Task: estimate the PBE+D3(BJ) result for an ultrathin sheet of Sb4Se3Te3 (space group C2/m, #12) (1 layer).
Answer: ionization energy 5.08 eV

Q: What does vdW-DF give for a sheet of BiSbTe3 (space group R3m) (3 layers) (remark: doubtful)?
A: The ionization energy is 4.78 eV.

Task: estimate the r²SCAN result for the (110) surface of antifluorite Rb2Se (space group Fm-3m) (23.0 Å film).
Answer: ionization energy 3.48 eV

Q: What does PBE+D3(BJ) give for an ultrathin sheet of lead fluoride (PbF4) (space group I4/mmm, #139) (1 layer)?
A: The ionization energy is 10.52 eV.

Q: What does r²SCAN give for the (110) surface of zinc-blende GaP (space group F-43m) (9.7 Å film)?
A: The ionization energy is 5.58 eV.
When the (110) surface of GaP (F-43m) is measured, the ionisation energy is 6.01 eV ((110) face).

Q: What does HSE06@PBE give for the GaAl4AsSb4 (010) surface (space group P1, #1) (6.5 Å film)?
A: The ionization energy is 5.28 eV.

Task: estimate the PBEsol result for the 6H-ZnS (10-10) surface (7.7 Å film).
Answer: ionization energy 5.11 eV
In the lab, ZnS (phase not stated) shows an ionisation energy of 7.5 eV (photothreshold).

Task: estimate the PBE+D3(BJ) result for a (001)-oriented surface of lithium silver fluoride (LiAgF4) (space group P2_1/c, #14) (12.1 Å film).
Answer: ionization energy 8.71 eV

Q: What does LDA give for a sheet of InTe?
A: The ionization energy is 5.64 eV.

Q: What does HSE06@PBE give for the alpha-quartz SiO2 (0001) surface (space group P3_221, #154) (7.4 Å film)?
A: The ionization energy is 9.82 eV.
Experimentally, SiO2 (amorphous) has an ionisation energy of 9.4 eV.

Task: estimate the HSE06@PBE result for the m-HfO2 (001) surface (5.2 Å film).
Answer: ionization energy 8.38 eV

Q: What does WC give for the tetragonal LaOCl (100) surface (space group P4/nmm, #129) (10.3 Å film)?
A: The ionization energy is 5.56 eV.

Q: What does PBE give for the Al2PSb (11-20) surface (space group R3m, #160) (4.1 Å film)?
A: The ionization energy is 5.36 eV.

Q: What does r²SCAN give for a (010)-oriented surface of sodium silver chloride (Na2Ag3Cl5) (space group C2/m, #12) (3.9 Å film)?
A: The ionization energy is 5.86 eV.

Task: estimate the r²SCAN result for a (100)-oriented surface of zirconium oxide (ZrO2) (space group P4_2/nmc, #137) (9.0 Å film).
Answer: ionization energy 5.34 eV

Task: estimate the PBE result for a (110)-oriented surface of calcium zinc oxide (Ca4ZnO5) (space group I4/m, #87) (10.6 Å film).
Answer: ionization energy 3.63 eV

Task: estimate the PBEsol result for the alpha-Ga2O3 (0001) surface (4.5 Å film).
Answer: ionization energy 6.21 eV

Q: What does PBE give for the (100) surface of LiZrSiP (space group P4/nmm) (3.5 Å film)?
A: The ionization energy is 3.74 eV.

Task: estimate the HSE06@PBE result for the Ge5S2Te3 (010) surface (space group Cm, #8) (4.0 Å film).
Answer: ionization energy 5.32 eV

Task: estimate the LDA result for the MgSc2GeO6 (010) surface (space group P2_1/c, #14) (10.6 Å film).
Answer: ionization energy 6.54 eV

Task: estimate the PBEsol result for a (010) film of GaAl2P3 (about 12 Å thick ({110} on the underlying cubic axes), with Sb for the outermost P).
Answer: ionization energy 4.21 eV

Task: estimate the PBE+D3(BJ) result for an ultrathin sheet of Sb2Se3 (space group Pnma, #62) (1 layer).
Answer: ionization energy 5.16 eV
Experiment gives Sb2Se3 (orthorhombic, Pbnm setting, Pnma) an ionisation energy of 5.13 eV ((100) face, XPS valence band edge and secondary electron cut-off).

Task: estimate the LDA result for a sheet of HfSnS4 (space group P2/m) (2 layers).
Answer: ionization energy 6.71 eV

Q: What does LDA give for a (11-20)-oriented surface of sodium lithium phosphide (NaLi5P2) (space group P3m1, #156) (6.5 Å film)?
A: The ionization energy is 3.61 eV.

Task: estimate the PBEsol+D3 result for the Si2N2O (010) surface (space group Cmc2_1, #36) (11.1 Å film).
Answer: ionization energy 6.66 eV

Task: estimate the SCAN result for a sheet of WSSe (space group R3m) (2 layers) (remark: doubtful).
Answer: ionization energy 5.86 eV

Task: estimate the r²SCAN+rVV10 result for the (100) surface of YbH2 (space group Pnma) (11.3 Å film) (remark: 4f levels left out).
Answer: ionization energy 5.76 eV

Q: What does PBE give for the (11-20) surface of InGaSb2 (space group P3m1) (4.5 Å film)?
A: The ionization energy is 4.90 eV.

Task: estimate the PBE+SOC result for an ultrathin sheet of vanadium rhenium sulfide (V3ReS8).
Answer: ionization energy 5.98 eV

Q: What does PBE give for the (100) surface of SrZrO3 (space group Pnma) (5.9 Å film)?
A: The ionization energy is 5.02 eV.

Task: estimate the HSE06@PBE result for a (110)-oriented surface of cubic diamond (C) (3.8 Å film, hydrogen-capped).
Answer: ionization energy 4.50 eV

Q: What does PBEsol give for a (11-20)-oriented surface of indium nitride (InN) (7.1 Å film)?
A: The ionization energy is 5.43 eV.